{"formula": "ZrHfN2", "sg": "Pmmn", "xc": "PET-OMat-S (machine-learned potential)", "bulk modulus [GPa]": 238}
{"formula": "Sn3Ge4Si5", "sg": "P3m1", "case": "-1% biaxial strain in the (0001) plane", "xc": "DFT (PBE)", "energy relative to the unstrained cell [meV/atom]": 2.359, "mean in-plane stress, positive in tension [GPa]": -1.494}
{"formula": "Mg5Cd2O7", "sg": "C2/m", "case": "-1% biaxial strain in the (001) plane", "xc": "DFT (PBEsol)", "lattice constant a [Å]": 9.731, "lattice constant b [Å]": 4.351, "lattice constant c [Å]": 6.949, "density [g/cm³]": 5.228, "mean distance to the nearest neighbour [Å]": 2.085, "shortest distance from Mg to its first shell of neighbours [Å]": 2.035}
{"formula": "CaCuP", "sg": "P63/mmc", "case": "+1% biaxial strain in the (0001) plane", "xc": "optB88-vdW", "calculated band gap [eV]": 0.00, "measured": "CaCuP (hexagonal, planar Cu-P sheets, P63/mmc): optical gap 2.5 eV (film, optical transmission and reflection)"}
{"formula": "VW2N3", "sg": "P-6m2", "xc": "SevenNet-0 (machine-learned potential)", "shear modulus (Hill average) [GPa]": 91.63, "Young's modulus (Hill average) [GPa]": 251.2, "elastic constant C11 [GPa]": 444.4, "elastic constant C12 [GPa]": 264.0, "elastic constant C13 [GPa]": 198.3, "elastic constant C33 [GPa]": 755.6}
{"formula": "SnTiO2Se", "sg": "Pmm2", "xc": "SevenNet-0 (machine-learned potential)", "lowest optical phonon at the zone centre (negative if imaginary) [cm⁻¹]": -121.1}
{"formula": "Ti2SSe3", "sg": "P3m1", "case": "on the lattice of Mo2SSe3", "xc": "PBE+D3(BJ)", "density of states within about 0.4 eV of the Fermi level [states/eV per atom]": 0.515}
{"formula": "RuPt2Ni2Si4", "sg": "P3m1", "xc": "MACE-MPA-0 (machine-learned potential)", "elastic constant C11 [GPa]": 170.1, "elastic constant C12 [GPa]": 153.4, "elastic constant C13 [GPa]": 108.8, "elastic constant C33 [GPa]": 200.3, "elastic constant C44 [GPa]": -56.05}
{"formula": "YScIn2N4", "sg": "R-3m", "xc": "DFT (r2SCAN)", "lowest optical phonon at the zone centre (negative if imaginary) [cm⁻¹]": 86.99, "mean electronic relative permittivity": 8.044, "long-wavelength refractive index (mean over directions)": 2.836, "birefringence (extraordinary less ordinary index)": -0.089}
{"formula": "InAl2Sb3", "sg": "Imm2", "case": "on the lattice of InGa2Sb3", "xc": "SCAN", "calculated smallest direct gap [eV]": 1.079}
{"formula": "SiGe", "sg": "I-4m2", "xc": "DFT (r2SCAN)", "formation energy [eV per atom]": 0.44}
{"formula": "HgGa", "sg": "Aem2", "xc": "DFT (r2SCAN)", "volume [Å³ per atom]": 23.0}
{"formula": "YAl2BSb4", "sg": "P3m1", "case": "on the lattice of ScAl2BSb4", "xc": "DFT (PBE)", "mean distance to the nearest neighbour [Å]": 2.558, "mean distance from the Y site to its 4 nearest neighbours [Å]": 2.925}
{"formula": "WNbCSi", "sg": "R3m", "xc": "SevenNet-l3i5 (machine-learned potential)", "bulk modulus [GPa]": 186}
{"formula": "PdAu2", "sg": "Cmcm", "xc": "revTPSS", "remark": "doubtful: it includes the strain energy of another functional's geometry", "formation energy [eV per atom]": -0.07}
{"formula": "GePSe3", "sg": "P21/c", "xc": "PET-OMAD-S (machine-learned potential)", "formation energy [eV per atom]": -0.14}
{"formula": "hcp Mg", "sg": "P63/mmc", "case": "at 1.5 GPa", "xc": "PW91", "volume [Å³ per atom]": 22.0, "measured": "Mg (P63/mmc) at ambient pressure: volume 23.24 Å³/atom (diffraction)"}
{"formula": "ZrSiO4", "sg": "R-3m", "case": "at 6 GPa", "xc": "rigid-ion Morse (force field)", "volume [Å³ per atom]": 22.4, "measured": "ZrSiO4 (I41/amd) at ambient pressure: volume 10.99 Å³/atom (diffraction)"}
{"formula": "NaN3", "sg": "C2/m", "case": "at 1.5 GPa", "xc": "DFT (PBEsol)", "lowest optical phonon at the zone centre (negative if imaginary) [cm⁻¹]": 139.1, "mean electronic relative permittivity": 2.498, "long-wavelength refractive index (mean over directions)": 1.580, "measured": "NaN3 (R-3m) at ambient pressure: electronic permittivity 2.2, refractive index 1.52 (along c)"}
{"formula": "ZnPb3O4", "sg": "P4mm", "case": "+1% uniaxial strain along [100]", "xc": "PBE+D3(BJ)", "static dielectric constant": 16.1}
{"formula": "InTiO3", "sg": "Pm-3m", "xc": "DFT (PBE)", "density of states within about 0.2 eV of the Fermi level [states/eV per atom]": 0.275}
{"formula": "Ta2MoHg", "sg": "Fm-3m", "case": "at 8 GPa", "xc": "DFT (PBEsol)", "remark": "without LO-TO splitting", "highest zone-center phonon [cm⁻¹]": 201}
{"formula": "Zr4Al3C6", "sg": "P63/mmc", "case": "+1% uniaxial strain along [11-20]", "xc": "PET-OMat-S (machine-learned potential)", "volume [Å³ per atom]": 12.5}
{"formula": "RbCdScN2", "sg": "P-4m2", "xc": "DFT (PBE)", "formation energy [eV per atom]": -0.34}